Computed values

Within r2SCAN+rVV10, ordered MoSe0.5S1.5 [#156] is found to have a calculated minimum vertical gap between the valence and conduction bands of 1.32 eV.

Within HSE, YbRe3O12 [#176] is found to have a calculated minimum vertical gap between the valence and conduction bands of 4.51 eV.

tetragonal double perovskite Sr2CaWO6 was studied in HSE, where its calculated minimum vertical gap between the valence and conduction bands equals 4.64 eV, its calculated Eg (with SOC) equals 4.59 eV, its density equals 5.95 g/cm^3 and its energy above the lowest-energy combination of other phases equals 19 meV/atom. Experiment gives Sr2CaWO6 (double perovskite, P21/c) a band gap of 3.51 eV (powder, optical gap quoted from earlier work).

Within HSE, CdIn4Sb4S [R3m] is found to have a calculated minimum vertical gap between the valence and conduction bands of 0.28 eV and a calculated Eg (with SOC) of 0.00 eV.

Within HSE, Li2MgSi [#215] is found to have a calculated minimum vertical gap between the valence and conduction bands of 0.61 eV.

Within HSE, Mg2NbN3 [C2/c] is found to have a calculated minimum vertical gap between the valence and conduction bands of 3.09 eV, a density of 4.17 g/cm^3 and an energy above the lowest-energy combination of other phases of -131 meV/atom.

ordered K0.5Na2.5P [#71] was studied in HSE, where its calculated minimum vertical gap between the valence and conduction bands equals 0.49 eV.

Pb3CdSe4 [#166] was studied in HSE, where its calculated minimum vertical gap between the valence and conduction bands equals 0.93 eV and its calculated Eg (with SOC) equals 0.50 eV.

Cu2HgSnTe3S [#8] was studied in HSE, where its calculated minimum vertical gap between the valence and conduction bands equals 0.43 eV.

DyAgO2 [#166] was studied in r²SCAN (remark: 4f levels left out), where its calculated minimum vertical gap between the valence and conduction bands equals 3.50 eV.

Within HSE, LaAsO3 [#11] is found to have a calculated minimum vertical gap between the valence and conduction bands of 3.97 eV, a density of 6.16 g/cm^3 and an energy above the lowest-energy combination of other phases of 13 meV/atom.

MgHgSi2P4 [I-4] was studied in HSE, where its calculated minimum vertical gap between the valence and conduction bands equals 2.19 eV and its calculated Eg (with SOC) equals 2.17 eV.

Within HSE, AgMgGaTe3 [Cm] is found to have a calculated minimum vertical gap between the valence and conduction bands of 1.09 eV.

silicon diselenide (SiSe2) [#164] was studied in HSE, where its calculated minimum vertical gap between the valence and conduction bands equals 1.78 eV.

Within HSE, copper(I) azide (CuN3) [#141] is found to have a calculated minimum vertical gap between the valence and conduction bands of 2.04 eV. When CuN3 (I41/a) is measured, the band gap is 4.17 eV.

Nd2MgSe4 [#227] was studied in HSE (remark: 4f levels left out), where its calculated minimum vertical gap between the valence and conduction bands equals 1.83 eV and its calculated Eg (with SOC) equals 1.69 eV.

Within HSE, SrCd3O4 [#65] is found to have a calculated minimum vertical gap between the valence and conduction bands of 1.47 eV and a calculated Eg (with SOC) of 1.46 eV.

scandium arsenate (ScAsO4) [#88] was studied in r2SCAN+rVV10, where its calculated minimum vertical gap between the valence and conduction bands equals 4.49 eV.

Within r²SCAN, calcium magnesium silicide (CaMgSi) [#62] is found to have a calculated minimum vertical gap between the valence and conduction bands of 0.18 eV. As measured, CaMgSi (Pnma) has a band gap of 0.26 eV (photoemission).

Within HSE, sodium cuprate(III) (NaCuO2) [#12] is found to have a calculated minimum vertical gap between the valence and conduction bands of 2.91 eV.

Within HSE, ordered Sr0.2Ca0.8O [#12] is found to have a calculated minimum vertical gap between the valence and conduction bands of 5.48 eV, a density of 3.76 g/cm^3 and an energy above the lowest-energy combination of other phases of 19 meV/atom.

Y6MgSi2S14 [P3] was studied in HSE, where its calculated minimum vertical gap between the valence and conduction bands equals 3.18 eV. In experiments on Y6MgSi2S14 (hexagonal, P63), the band gap is 2.26 eV.

CFC-12 (CCl2F2) [#43] was studied in HSE, where its calculated minimum vertical gap between the valence and conduction bands equals 7.27 eV.

Within HSE, perovskite gadolinium manganite is found to have a calculated minimum vertical gap between the valence and conduction bands of 1.80 eV and a calculated Eg (with SOC) of 1.80 eV. As measured, it has an optical gap of 1.2 eV (roughly, taken as an indirect gap, at an unstated temperature, from a Tauc plot of absorption, on a sol-gel sample).

ramsayite (Na2Ti2Si2O9) was studied in r2SCAN+U, where its calculated minimum vertical gap between the valence and conduction bands equals 4.02 eV.

Within HSE06+D3, Dy2S3 [Pnma] (remark: 4f levels left out) is found to have a calculated minimum vertical gap between the valence and conduction bands of 1.15 eV and a calculated Eg (with SOC) of 1.13 eV. Experiment gives it a band gap of 1.77 eV (orthorhombic).

CaAl2Se4 [Cccm] was studied in HSE, where its calculated minimum vertical gap between the valence and conduction bands equals 3.99 eV, its calculated Eg (with SOC) equals 3.86 eV, its density equals 3.83 g/cm^3 and its energy above the lowest-energy combination of other phases equals -16 meV/atom.

Within HSE, Na2SnTeO6 [#14] is found to have a calculated minimum vertical gap between the valence and conduction bands of 3.05 eV.

MgIn2SnAs4 [#121] was studied in HSE, where its calculated minimum vertical gap between the valence and conduction bands equals 0.92 eV.

Within HSE, K2NpO4 [#139] is found to have a calculated minimum vertical gap between the valence and conduction bands of 3.59 eV.

YBiGeO5 [#61] was studied in HSE, where its calculated minimum vertical gap between the valence and conduction bands equals 4.91 eV and its calculated Eg (with SOC) equals 4.52 eV.

trechmannite (AgAsS2) was studied in HSE, where its calculated minimum vertical gap between the valence and conduction bands equals 2.33 eV. Measurements on AgAsS2 (phase not stated) find a smallest direct gap of 2.14 eV (293 K, photoconductivity spectral maximum).